Simulation summary

α-NaFeO2-type SrHfN₂ (R3̄m) was studied in HSE, where its calculated minimum direct band gap equals 1.807 eV.
LaInF₆ (Fm3̄m) ((001) plane strained biaxially by +2%, remaining dimensions unchanged) was studied in DSH+SOC, where its calculated minimum direct band gap equals 12.54 eV.
Within DSH, AgZn3InS5 (P1) (at 1 GPa) is found to have a calculated minimum direct band gap of 3.028 eV.
Within HSE, 2H-YCuO2 (P63/mmc) (-0.5% biaxial strain in the (0001) plane) is found to have a calculated minimum direct band gap of 4.069 eV.
Sr₂Zn₂OSe₂F₂ (I4/mmm) was studied in sX-LDA, where its calculated minimum direct band gap equals 3.268 eV.
BaSrCaWO₆ (F4̄3m) was studied in MVS, where its calculated minimum direct band gap equals 3.607 eV.
Within GW (G0W0@HSE06), SbF₃ (Cmcm) is found to have a calculated minimum direct band gap of 6.706 eV.
Within B3PW91, Cd3WN4 (I-42m) is found to have a calculated minimum direct band gap of 3.237 eV.
Within PBEsol+D3(BJ), GaAlSeS (P3m1) is found to have a calculated minimum direct band gap of 1.648 eV.
LiHg₂GaTe₄ (I4̄2m) was studied in GGA-PBEsol, where its calculated minimum direct band gap equals 0.498 eV.
Within HSE, BaAg2F8 (I422) is found to have a calculated minimum direct band gap of 3.960 eV.
Within HSE, Al₂AsSb (R3m) is found to have a calculated minimum direct band gap of 1.336 eV.
Within r2SCANh, SrPbHf₂O₆ (Imm2) ([001] axis strained uniaxially by -1%) is found to have a calculated minimum direct band gap of 4.871 eV.
Within mBEEF, Bi₂VSbO₈ (I4̄) (at 20 GPa) is found to have a calculated minimum direct band gap of 2.207 eV.
Within HSE, Mg₂Cd₃Se₂Te₃ (Imm2) (at 4 GPa) is found to have a calculated minimum direct band gap of 2.147 eV.
Within HSE, Cu₂Ga₂SeTe₃ (C2) (under biaxial strain of -3.6% in the (001) plane) is found to have a calculated minimum direct band gap of 1.368 eV, an elastic strain energy of 20.60 meV per atom and a mean biaxial stress (tension positive) of -3.598 GPa.
Mg₅ZnS₂Te₄ (P3m1) (under biaxial strain of +1.2% in the (0001) plane) was studied in HSE, where its calculated minimum direct band gap equals 2.540 eV, its elastic strain energy equals 2.088 meV per atom and its mean biaxial stress (tension positive) equals 0.947 GPa.
Within DD-RSH-CAM, KBrF₆ (R3̄m) is found to have a calculated minimum direct band gap of 7.959 eV.
Within HSE, Sc₂GaN₃ (Pmmm) (using the Sc₂InN₃ cell parameters) is found to have a calculated minimum direct band gap of 1.638 eV.
chalcopyrite MgSiP2 (I-42d) (+1.5% shear strain between [100] and [001]) was studied in TASK, where its calculated minimum direct band gap equals 2.138 eV. Experimentally, unstrained MgSiP2 (I-42d) has a band gap of 2.2 eV.
BaCa₃Se₄ (Cmmm) was studied in r²SCAN, where its calculated minimum direct band gap equals 2.389 eV.
Within DD-r2SCANH, Na₂MgSiS₄ (I4̄2m) is found to have a calculated minimum direct band gap of 5.607 eV.
Within GGA-PBEsol, beta-Ge₃N₄ ([11̄00], [112̄0] shear strain component = +1.2%) is found to have a calculated minimum direct band gap of 2.084 eV.
Al3PAs2 (I-4m2) (+0.8% biaxial strain in the (110) plane) was studied in PBEsol0, where its calculated minimum direct band gap equals 3.168 eV.